DFT results

| Formula | Symmetry | Case | Method | Remark | Result | experiment |
|---|---|---|---|---|---|---|
| ordered AlSe0.75S0.25 | P3m1, no. 156 | -0.5% biaxial strain parallel to (0001) | LDA | - | calculated minimum direct band gap 2.216 eV | - |
| L10 PdZn | P4/mmm, no. 123 | [001] axis strained uniaxially by -0.8% | rVV10 | - | lowest q = 0 optical phonon frequency ν_opt (minus sign if imaginary) 163.7 cm-1 | - |
| Al2Te3 | P-3m1, no. 164 | [11-20] axis strained uniaxially by +2.4% | LDA | - | density of states N(E) averaged over approximately EF ± 0.2 eV 0.337 states/eV per atom | - |
| CoRh2O4 | Fd-3m, no. 227 | -1% biaxial strain parallel to (001) | mBJ | - | largest on-site spin moment 2.740 μB | CoRh2O4 (Fd-3m): ordered moment = 3.11 μB (for Co, at 4 K, by neutron diffraction, on a powder) |
| Sc2AlSb3 | P-6m2 | - | vdW-DF-cx | - | density of states N(E) averaged over approximately EF ± 0.2 eV 0.294 states/eV per atom | - |
| ordered Al0.5Ga0.5N | P3m1, no. 156 | - | PET-OMAD-S (machine-learned potential) | - | incompressibility 189 GPa | - |
| CaMg4Y | P-6m2 | +0.8% biaxial strain in the (0001) plane | PBEsol | - | unit-cell edge length a 6.143 angstrom; length of lattice vector c 9.775 angstrom; density ρ 2.352 g cm⁻³; mean NN distance 3.179 angstrom; smallest first-neighbour distance of yttrium 3.540 angstrom; longest Y–X distance (X = first-shell neighbor) 3.764 angstrom | - |
| Ga3Al2As3Sb2 | R3m, no. 160 | - | PBE | doubtful: it includes the strain energy of another functional's geometry | enthalpy of formation -0.28 eV atom⁻¹ | - |
| AgCrO2 | C2/m, no. 12 | - | r2SCAN | - | net magnetization 0.00 μB per atom | - |
| TlScS2 | P6_3/mmc, no. 194 | +1% biaxial strain parallel to (0001) | PBEsol | - | perpendicular strain ε⊥ along the (0001) normal -0.623 % | - |
| wurtzite AlN | - | [11-20] axis strained uniaxially by +1% | PBEsol | - | electron effective mass 0.30 m_e | - |
| In8Te2Se3S3 | Cm | - | r2SCAN+D3(BJ) | - | enthalpy of formation -0.62 eV atom⁻¹ | - |
| TiMoIr3Co3 | P-4m2, no. 115 | -1% biaxial strain parallel to (001) | LAK | - | V/N 13.2 Å³ per atom | - |
| BaAl2TiO6 | P4/mmm, no. 123 | - | r2SCAN | - | electron effective mass 1.04 m_e | - |
| Cd2SnGeO6 | R3, no. 146 | at 4 GPa | PBE | - | V/N 11.5 Å³ per atom | - |
| Ba2TiSnO6 | P4/mmm, no. 123 | +2% uniaxial deformation along [001], cell otherwise fixed | r2SCAN+rVV10 | doubtful | harmonic mean of the directional hole effective masses 1.166 m_e | - |